Computed values

[r2SCAN+rVV10] trigonal TlAgTcBr6 (space group P312): quadrupole coupling size (Tc) = 0.682 MHz, highest NQR line (Tc) = 0.112 MHz, field gradient Vzz (Br) = 31.1 ×10²¹ V/m², field gradient's asymmetry (Br) = 0.40, quadrupole coupling size (Br) = 232 MHz, highest NQR line (Br) = 119 MHz
[DFT (r2SCAN)] orthorhombic Sc2ZnSb (space group Amm2): absorption of a small sphere in water (400 to 700 nm) = 14 μm²/μm³, absorption of a small sphere in water (700 to 1350 nm) = 9.2 μm²/μm³
[DFT (r2SCAN)] orthorhombic VWB3 (space group Cmcm): electrons per atom (filled shells, V 3d) = 3.9, band centre from the Fermi level (filled shells, V 3d) = -3.25 eV, electrons per atom (filled shells, W 5d) = 4.9, band centre from the Fermi level (filled shells, W 5d) = -4.44 eV, electrons per atom (filled shells, B 2p) = 2.6, band centre from the Fermi level (filled shells, B 2p) = -6.29 eV
[DFT (r2SCAN)] orthorhombic YSc3Zn2 (space group Pmc21): width of hyperbolic range = 0.00 eV, mean interband ε2 from 800 to 2500 nm = 41
[DFT (r2SCAN)] Cu2AuZn (space group I-4m2): volume = 14 Å³/atom
[r2SCAN+rVV10 shifted to the HSE06 gap] triclinic C14H20O2S (space group P1): refractive index at 589 nm (at 22° from b) = 1.61, refractive index at 589 nm (at 18° from a) = 1.71, refractive index at 589 nm (at 16° from c) = 1.82
[DFT (r2SCAN)] orthorhombic Fe5Ni6Ir (space group Immm): states at the Fermi level per eV per atom of its element (Fe 3d) = 0.56, states at the Fermi level per eV per atom of its element (Ni 3d) = 0.41, states at the Fermi level per eV per atom of its element (Ir 5d) = 0.65
[r2SCAN shifted to the HSE06 gap] tetragonal Li2MgTiO4 (space group I-4m2): refractive index at long wavelengths = 2.02, electronic permittivity = 4.09, refractive index at 589 nm = 2.08, birefringence at long wavelengths = 0.107, birefringence at 589 nm = 0.112, Abbe number = 24
[r2SCAN+U] orthorhombic BaY2CoO5 (space group Pnma): Curie Weiss temperature = -3.8 K
[r2SCAN+SOC] trigonal Cs3As2Br6Cl3 (space group P-3m1): valence spin splitting = 0.00 meV, valence spin splitting coefficient α = 0.00 eV Å, conduction spin splitting = 0.00 meV, conduction spin splitting coefficient α = 0.00 eV Å
[DFT (r2SCAN)] orthorhombic Li6H4O (space group Cmcm): electron density of states mass = 2.3 m_e, effective density of conduction states at 300 K = 8.8e+19 per cm³, distance to the next conduction band = 0.24 eV, hole mass = 1.8 m_e, hole density of states mass = 11 m_e, effective density of valence states at 300 K = 9e+20 per cm³
[r2SCAN+rVV10] orthorhombic Ba2LaGeS5 (space group Cmc21): nearest neighbours (Ge–S) = 2.24 Å, nearest neighbours (La–S) = 2.74 Å, nearest neighbours (Ba–S) = 3.15 Å
[r2SCAN+rVV10] orthorhombic BaCuBi3 (space group Pmn21) (remark: metallic, and in good metals electrons carry most of the heat): bulk over shear modulus = 5.13, longitudinal sound speed = 2.61 km/s, transverse sound speed = 1.03 km/s, mean sound speed = 1.16 km/s, Debye temperature = 111 K, minimum lattice thermal conductivity = 0.27 W/(m K)
[r2SCAN+U] monoclinic Li2Cu3(SeO3)2(SeO4)2 (space group C2/c): net magnetic moment = 0.0 μB/atom
[DFT (r2SCAN)] tetragonal CrRu3Ga2 (space group P4/mmm): wavelength (dip in reflectance) = 510 nm, reflectance (dip in reflectance) = 52 %
[r2SCAN+rVV10] monoclinic K2Pb5Cl12 (space group C2/m): band centre from the valence band top (filled shells, Cl 3p) = -1.68 eV
[r2SCAN shifted to the HSE06 gap] tetragonal RbLaSi(CN2)4 (space group I-4): refractive index at long wavelengths = 1.77, electronic permittivity = 3.13, refractive index at 589 nm = 1.80, birefringence at long wavelengths = 0.231, birefringence at 589 nm = 0.251, Abbe number = 32
[r2SCAN+U+rVV10] monoclinic KSrTiBr6 (space group Cc): site moments (Ti) = 0.88 μB
[r2SCAN+U] tetragonal Eu2MnSi2O7 (space group P-421m): site moments (Eu) = 6.78 μB, site moments (Mn) = -4.04 μB; vs experiment: ordered moment 7.3 μB (for Eu, 3 K, neutron powder diffraction), ordered moment 5 μB (for Mn, 3 K, neutron powder diffraction)
[DFT (r2SCAN)] tetragonal Ca2AuIn7 (space group P-4m2): mean Bader basin volume (Ca) = 17.1 Å³, mean Bader basin volume (Au) = 29.5 Å³, mean Bader basin volume (In) = 29.0 Å³
[DFT (r2SCAN)] Sc3HfZr (space group C2/m): elastic constant (C11) = 114 GPa, elastic constant (C12) = 40.5 GPa, elastic constant (C13) = 56.4 GPa, elastic constant (C22) = 142 GPa, elastic constant (C23) = 19.8 GPa, elastic constant (C33) = 125 GPa
[r2SCAN+rVV10] Rb6Au2BrCl3 (space group C2/m): formation energy = -1.5 eV/atom
[r2SCAN+rVV10] monoclinic PSe (space group C2/m): formation energy = 0.0 eV/atom
[r2SCAN+U] AgNiScF6 (space group P-31c): mean Bader charge (Ag) = 0.84 e, mean Bader charge (Ni) = 1.49 e, mean Bader charge (Sc) = 2.24 e, mean Bader charge (F) = -0.76 e